Computed values

r2SCAN run on triclinic TlYbZnCl₇ (P-1) finished: volume = 29 Å³/atom
r2SCAN run on orthorhombic Mn₂IrPt (Cmmm) finished: volume = 14 Å³/atom
r2SCAN run on rhombohedral Cr₂OsC (R-3m) finished: volume = 11 Å³/atom
HSE06 run on orthorhombic RaAc₂O₄ (Cmcm) finished: volume = 20 Å³/atom
HSEsol run on tetragonal Rb₃Hg₂Cl₇ (I4/mmm) finished: volume = 30 Å³/atom
r2SCAN run on Y3Sc7Rh6B14 (P6/mmm), no spin finished: volume = 13 Å³/atom
r2SCAN run on CaNdNi6 (R3m) finished: volume = 14 Å³/atom
r2SCAN run on monoclinic Cu₄MgO₃ (P2₁/m) finished: volume = 10 Å³/atom
r2SCAN run on orthorhombic MoGa₂B (Cmmm) finished: volume = 14 Å³/atom
r2SCAN run on PtAl4Ge5 (Cmmm) finished: volume = 21 Å³/atom
r2SCAN run on Fe3H2 (P-31c) finished: volume = 8 Å³/atom
r2SCAN run on monoclinic Bi₂RuO₅ (P2₁/c) finished: volume = 15 Å³/atom
r2SCAN+U run on orthorhombic Y₂Mn₂O₅ (Pnma) finished: volume = 13 Å³/atom
r2SCAN run on orthorhombic Zn₂GaMoN₄ (Pmn2₁) finished: volume = 12 Å³/atom
r2SCAN+rVV10 run on Sb2B4O8(C2O4) (P21/c) finished: volume = 12 Å³/atom
r2SCAN run on half-Heusler ZrIrSb finished: volume = 21 Å³/atom
HSE06 run on orthorhombic CaNi₂O₃(O₂) (Pmmn) finished: volume = 13 Å³/atom
r2SCAN+rVV10 run on InGe2As (I-42d) finished: volume = 26 Å³/atom
r2SCANh run on monoclinic GaTi₄SbO₁₂ (P2/m) finished: volume = 11 Å³/atom
r2SCAN+U run on cubic MnO (Pm-3n) finished: volume = 16 Å³/atom [observed: MnO (Fm-3m): volume = 10.99 Å³/atom (diffraction)]
r2SCAN run on tetragonal Pt₄Ge (P4/mbm) finished: volume = 15 Å³/atom
r2SCAN+U run on SrNiP2O7 (P21/c) finished: volume = 13 Å³/atom [observed: volume = 12.49 Å³/atom (diffraction)]
r2SCAN run on In2Sn3Si2 (Cmcm) finished: volume = 25 Å³/atom
r2SCAN+U run on Fe2O3 (Cmc21) finished: volume = 16 Å³/atom [observed: Fe2O3 (R-3c): volume = 10.09 Å³/atom (diffraction)]
r2SCAN run on monoclinic ZnSi₂O₅ (P2₁) finished: volume = 13 Å³/atom
r2SCAN run on ScMoO2 (P-1) finished: volume = 12 Å³/atom
r2SCAN+rVV10 run on monoclinic ScVWO₇ (P2₁/c) finished: volume = 12 Å³/atom
r2SCAN+rVV10 run on trigonal Mg₂SnPBr₃ (P-3m1) finished: volume = 25 Å³/atom
r2SCAN run on Ga3O4 (C2/m) finished: volume = 11 Å³/atom
r2SCAN+U run on triclinic Mn₄O₅(OH)₃ (P1) finished: volume = 9 Å³/atom
r2SCAN run on tetragonal CaZn₃S₄ (P-42₁m) finished: volume = 21 Å³/atom
r2SCAN run on chalcopyrite ZnGeAs2 (I-42d) finished: volume = 23 Å³/atom [observed: volume = 22.40 Å³/atom (diffraction)]